Computed values

| crystal | space group | system | functional | result | expt. |
|---|---|---|---|---|---|
| alpha-quartz germanium dioxide | - | - | PBEsol | lattice parameter a 4.988 Å; cell parameter along the c axis 5.692 Å; mass per unit volume 4.250 g/cm^3 | a = 4.987, c = 5.652 Å (diffraction), density 4.228 g/cm³ (α-quartz type, 298 K) |
| Ge2Si3C3Sn2 | Cm | - | PBEsol | lattice parameter a 6.213 Å; lattice parameter b 3.587 Å; cell parameter along the c axis 15.03 Å | - |
| zinc-blende ZnS | - | P substituting for S (PS), 1 in 16 | PBE | lattice parameter a 5.449 Å; mean distance between the dopant and its 4 nearest neighbours 2.318 Å; relative variation of the volume per atom 0.122 % | - |
| La2Ru6InSi3 | Pmm2 | Sr substituting for La (next to 2 In, 2 La, 12 Ru and 4 Si), 1 in 4 | PBEsol | lattice parameter a 3.674 Å; lattice parameter b 5.602 Å; cell parameter along the c axis 10.12 Å; mean distance between the dopant and its 20 nearest neighbours 3.465 Å; relative variation of the volume per atom 0.075 % | - |